Calculated properties

Within r2SCAN meta-GGA, ScNiRu2B (P4/mmm) is found to have an absolute value of the nuclear quadrupole coupling constant of nickel of 3.43 MHz, a highest-frequency Ni NQR line of 1.72 MHz, an electric field gradient V_zz at Ru of 10.1 ×10²¹ V/m², an asymmetry parameter η of the Ru EFG tensor of 0.94, an absolute value of the nuclear quadrupole coupling constant of ruthenium of 112 MHz and a highest-frequency Ru NQR line of 30.0 MHz.
MnIr2Te6 (C2/m) was studied in r2SCAN meta-GGA, where its number of 3d electrons per manganese atom in filled states equals 5.5, its centre of gravity of the occupied Mn 3d states with respect to the Fermi energy equals -3.36 eV, its number of 5d electrons per iridium atom in filled states equals 8.1, its centre of gravity of the occupied Ir 5d states with respect to the Fermi energy equals -3.06 eV, its number of 5s electrons per tellurium atom in filled states equals 1.9 and its centre of gravity of the occupied Te 5s states with respect to the Fermi energy equals -11.87 eV.
Within r2SCAN meta-GGA, MnFeB2 (Pmn2_1) (remark: metallic, and in good metals electrons carry most of the heat) is found to have a B/G ratio of 1.26, a speed of longitudinal sound waves of 8.36 km s⁻¹, a v_t of 5.20 km s⁻¹, an average sound velocity of 5.73 km s⁻¹, a Debye characteristic temperature of 844 K and a minimum lattice thermal conductivity of 2.6 W/(m K).
BaPdPtGe2 (I-4m2) was studied in r2SCAN meta-GGA, where its CIE L* equals 80, its CIELAB a* equals 0.00, its colour coordinate b* equals 20 and its chroma C* equals 20.
La8Ir3PtAu4 (R-3m) was studied in r2SCAN meta-GGA, where its spectral width of the hyperbolic regime equals 0.00 eV and its average interband contribution to Im(ε) in the 800–2500 nm range equals 25.
La10RuAl3 (P6_3/mmc) was studied in r2SCAN meta-GGA, where its site-projected magnetic moment of Ru equals 0.03 Bohr magnetons.
Sr-åkermanite (Sr2MgSi2O7) (P-42_1m) was studied in HSE06 hybrid DFT, where its calculated VBM–CBM gap equals 6.3 eV. Experimentally, it has an optical gap of 7.0 eV (roughly, between 10 K and room temperature, from the excitation spectra of Eu²⁺).
Y4InSi (P2_1/m) was studied in r2SCAN meta-GGA, where its magnetisation μ_0M equals 0.057 T and its electron spin polarisation at ε_F equals 41 %.
Gd2MgGe2 (P4/mbm) was studied in r2SCAN meta-GGA, where its imaginary part of the interband dielectric function at 0.5 eV equals 21, its imaginary part of the interband dielectric function at 0.75 eV equals 18, its imaginary part of the interband dielectric function at 1 eV equals 17, its imaginary part of the interband dielectric function at 1.25 eV equals 15, its imaginary part of the interband dielectric function at 1.5 eV equals 16 and its imaginary part of the interband dielectric function at 2 eV equals 18.
Within r2SCAN meta-GGA, BiRhTe (Pmn2_1) is found to have a ⟨q_Bader⟩(Bi) of 0.45 e, a ⟨q_Bader⟩(Rh) of -0.37 e and a ⟨q_Bader⟩(Te) of -0.08 e.
Within r2SCAN meta-GGA, Ti3Ga (Pmmn) is found to have a V/N of 16 Å3/atom. As measured, Ti3Ga (P63/mmc) has a volume of 16.54 Å³/atom (diffraction).
Sr2AuIn2 (Amm2) was studied in r2SCAN meta-GGA, where its spectral width of the hyperbolic regime equals 0.00 eV and its average interband contribution to Im(ε) in the 800–2500 nm range equals 34.
Within r²SCAN+U shifted to the HSE06 gap, K3TiF6 (P-1) is found to have a 589 nm refractive index along an indicatrix axis inclined at 56° to a of 1.43, a refractive index at 589 nm in a direction 39° from the b axis of 1.43 and a refractive index (589 nm, 30° from c) of 1.44.
Within r2SCAN meta-GGA, Mg7Ag (Fm-3m) is found to have a formation energy of 0.0 eV per atom.
SrAgZnSi2 (I-4m2) was studied in r2SCAN meta-GGA, where its N(E_F) equals 0.22 per eV per atom.
Ti2Ni2Pd (P4/mbm) was studied in r2SCAN meta-GGA, where its N(E_F) equals 0.55 per eV per atom.
Ca2Ag3F7 (Cmc2_1) was studied in r2SCAN meta-GGA, where its shortest Ca–F bond length equals 2.23 angstrom and its shortest Ag–F bond length equals 2.28 angstrom.
HgPaI6 (C2/m) was studied in r²SCAN+rVV10, where its net spin moment equals 0.1 Bohr magnetons per atom.
Within r²SCAN shifted to the HSE06 gap, Ac2WN4 (C2/m) is found to have a refractive index extrapolated to infinite wavelength of 2.53, a high-frequency dielectric constant of 6.39, a n at 589 nm of 2.66, a birefringence in the long-wavelength limit of 0.077, a Δn at 589 nm of 0.093 and an Abbe number V_d of 15.
Within r2SCAN meta-GGA, Y3Rh8Bi (R3m) is found to have a ⟨V_Bader⟩(Y) of 14.4 Å^3, a ⟨V_Bader⟩(Rh) of 18.3 Å^3 and a ⟨V_Bader⟩(Bi) of 21.8 Å^3.
Within r2SCAN meta-GGA, Sc2CuAg3 (P4mm) is found to have a N(E_F) of 0.35 per eV per atom.
Within r²SCAN shifted to the HSE06 gap, LiCuScF6 (P4_2nm) is found to have a direct absorption onset at α = 1 μm⁻¹ of 4.55 eV, a calculated absorption onset relative to the band gap of 0.02 eV, a direct absorption onset at α = 10 μm⁻¹ of 6.33 eV, an optical absorption coefficient for vertical transitions at a wavelength of 589 nm of 0.00 per μm and an ideal solar conversion efficiency of a 0.5 micron thick PV cell without phonon-assisted absorption of 0.0 %.
Within HSE06 hybrid DFT, NaCoHfS3 (P2_1/m) is found to have a calculated VBM–CBM gap of 1.0 eV.
The 121Sb nuclear gamma resonance (NGR) spectrum of YSbOSe2 (P4/nmm) was studied in r²SCAN+rVV10, where its δ_IS (Sb, rel. to InSb) equals -5.60 mm/s, its eQV_zz(Sb) equals 5.38 mm/s, its electric field gradient V_zz at Sb equals -12.3 ×10²¹ V/m² and its asymmetry parameter η of the Sb EFG tensor equals 0.00.